First-principles data

[GFN1-xTB (tight binding)] gallium monoarsenide (GaAs) in P63/mmc (remark: doubtful: it relaxed to a cell whose proportions differ from the given one's by over 8%): mean atomic volume = 31 A^3/atom [experimental value: GaAs (F-43m): volume 22.59 Å³/atom (diffraction)]
[LAK] Au2 Mg1 in I4/mmm: mean atomic volume = 19 A^3/atom
[MACE-MPA-0+D3(BJ) (machine-learned potential)] Ca1 Hf2 O7 Sr2 in I4mm: mean atomic volume = 14 A^3/atom
[GGA-PBE] wurtzite MgTe in P63mc, -1% biaxial strain in the (0001) plane: mean atomic volume = 34 A^3/atom [experimental value: unstrained MgTe (P63mc): volume 33.00 Å³/atom (diffraction)]
[PET-OMAD-S (machine-learned potential)] beta-quartz silicon(IV) oxide, biaxial ε∥ = +1.5%, (11-20) plane: mean atomic volume = 14 A^3/atom [experimental value: unstrained SiO2 (P6222): volume 13.23 Å³/atom (diffraction)]
[MACE-MPA-0 (machine-learned potential)] cubic BaPbO3 in Pm-3m: mean atomic volume = 16 A^3/atom [experimental value: BaPbO3 (C2/m): volume 15.47 Å³/atom (diffraction)]
[r2SCAN meta-GGA] TaNbMo2Al12 in Pmmm, +3% biaxial strain in the (001) plane: mean atomic volume = 16 A^3/atom
[MACE-MPA-0 (machine-learned potential)] Ag4 Pd1 in Ccce: mean atomic volume = 20 A^3/atom